Calculated properties

hcp Zn, (0001)-plane biaxial strain: +1.2% by PBEsol+D3(BJ) -> volume 13.5 Å³/atom [experiment: unstrained Zn (P63/mmc): volume 15.21 Å³/atom (diffraction)]
MgAl2O4 spinel (space group Fd-3m), at 4.5 GPa by GGA-PBEsol -> lowest optical phonon at the zone centre (negative if imaginary) 254.8 cm⁻¹, mean lattice thermal conductivity at 300 K 39.55 W/(m K), mean lattice thermal conductivity at 300 K with a single isotope of each element 40.07 W/(m K) [experiment: MgAl2O4 (spinel, Fd-3m) at ambient pressure: thermal conductivity 0.15 W/(cm K) (single crystal, 298 K)]